First-principles data

TiLa2CaO6 in C2/m by MACE-MPA-0 (machine-learned potential) (remark: without LO-TO splitting) -> highest optical phonon frequency at Γ 662 1/cm
Au5Pt in C2/m, at 4 gigapascals by PET-MAD-S 1.6 (machine-learned potential) -> frequency of the lowest Γ-point optical mode (negative values denote imaginary frequencies) 59.84 1/cm
Hf2CSe in R-3m by DFT (PBEsol) -> stiffness matrix element C13 101.3 GPa, stiffness matrix element C33 301.1 GPa, stiffness matrix element C44 105.0 GPa, directionally averaged bare plasma frequency 2.741 eV, free-carrier plasma energy in the ab plane 3.257 eV, product of resistivity and electron mean free path in the ab plane 22.18 10⁻¹⁶ Ω m²
In2B5N6P in R3m, on the lattice of Ga2B5N6P by r2SCAN+SOC -> DOS within ~0.4 eV of EF 0.137 states/eV per atom
chalcopyrite SnZnSb2, +1.5% biaxial strain parallel to (110) by r2SCAN meta-GGA -> strain energy per atom 4.240 meV atom⁻¹, average in-plane normal stress (+ tensile, − compressive) 1.376 GPa
Cu3Te2 in R32, on the lattice of Pd3Te2 by revTPSS -> DOS within ~0.2 eV of EF 0.761 states/eV per atom
SnFe2Mn in Fm-3m by RPA@PBEsol (remark: not the ground state; doubtful: it includes the strain energy of another functional's geometry) -> E_f 0.08 eV per atom
Sn2Be2PAs3 in C2, biaxially strained by +3% in the (001) plane, cell otherwise fixed by r2SCAN meta-GGA -> frequency of the lowest Γ-point optical mode (negative values denote imaginary frequencies) 90.52 1/cm
InSbS3 in Cmc21 by DFT-LDA -> mean atomic volume 22.6 A^3/atom
Bi2Ag2RbK3 in Pm by r2SCAN meta-GGA -> length of lattice vector a 6.719 Å, b-axis lattice constant 6.428 Å, length of lattice vector c 7.023 Å, density ρ 4.714 g/cm3, average nearest-neighbor distance 3.229 Å, β (conventional cell) 103.8 °
GaAl4As4Bi in I-4m2 by mBJ -> conduction-band effective mass 0.15 m0
In2PdBa in Cmcm by DFT (PBEsol) (remark: without LO-TO splitting) -> highest optical phonon frequency at Γ 162 1/cm
Mg2SiGeO6 in C2/m by HSE06 hybrid DFT -> highest phonon frequency at q = 0 for the cell used in the calculation 801.9 1/cm, formation energy referenced to the Cmcm phases of MgSiO3 and MgGeO3 9.499 meV atom⁻¹
Ba3Se2Te in P-3m1 by SOGGA -> conduction-band effective mass 0.37 m0
Lu8Si5C in I-4, constrained to the Sc8Si5C lattice by DFT (PBEsol) (remark: without LO-TO splitting) -> highest optical phonon frequency at Γ 441 1/cm
Cu3AsS4 in P-43m by DFT-LDA -> mean atomic volume 17.4 A^3/atom [expt.: Cu3AsS4 (Pmn21): volume = 18.46 Å³/atom (diffraction)]
NiAs-type BeTe by DFT-LDA -> DOS within ~0.2 eV of EF 0.160 states/eV per atom, Fermi velocity averaged over the Fermi surface 5.308 10⁵ m/s
Pt3Te2Se4 in Cm by rVV10 -> mean atomic volume 23.3 A^3/atom
Y2H2SeS3 in Pm, [010] axis strained uniaxially by +1.5% by r2SCAN+D3(BJ) -> strain energy per atom 1.138 meV atom⁻¹, longitudinal stress in uniaxial tension (+) or compression (−) 1.116 GPa
GaNaAs in C2/m, at 6 gigapascals by r2SCAN meta-GGA -> frequency of the lowest Γ-point optical mode (negative values denote imaginary frequencies) 86.52 1/cm
Ca2ZnAl in Cmcm by DFT-LDA -> mean atomic volume 23.2 A^3/atom
Al3Ga2InP6 in Pmm2, constrained to the InGa2Al3As6 lattice by r2SCAN meta-GGA -> average nearest-neighbor distance 2.465 Å, ⟨dNN⟩ (P site, 4-fold coordination) 2.489 Å
AlGaN2 in P4/mmm, +2% biaxial strain parallel to (100) by HSE06 hybrid DFT -> calculated energy band gap 2.18 eV
alpha-Ti in P63/mmc, +2% uniaxial strain along [0001] by DFT (PBEsol) -> resistivity ρ at 300 K 46.6 μΩ cm [expt.: unstrained Ti (hcp, P63/mmc): resistivity = 43.5 μΩ cm (298 K)]
Cd4SeS2Te in Cm by HISS -> calculated energy band gap 1.56 eV
BaSi2 in P6/mmm by HSE06 hybrid DFT (remark: without LO-TO splitting) -> highest optical phonon frequency at Γ 448 1/cm [expt.: BaSi2 (orthorhombic, Pnma): highest zone-centre phonon = 486 cm⁻¹ (film, Raman microscopy)]
Cd2RuTi3 in P4/mmm by r2SCAN+D3(BJ) -> near-EF spin polarization -1.45 %, largest atomic spin magnetic moment 0.942 Bohr magnetons
Cu6LiGe in P-6m2, constrained to the PdCu6Ge lattice by r2SCAN+rVV10 -> DOS within ~0.2 eV of EF 0.273 states/eV per atom
CdTl4P4S in R3m, at 1 GPa by HSE06 hybrid DFT -> calculated energy band gap 0.00 eV
LaCuAs2 in R-3m by r2SCAN meta-GGA -> E_f -0.63 eV per atom
Zn3CuBa in I4mm by r2SCAN-L -> E_f -0.16 eV per atom
Ti2SiGeO8 in I-4m2 by DFT (PBEsol) -> B0 228 GPa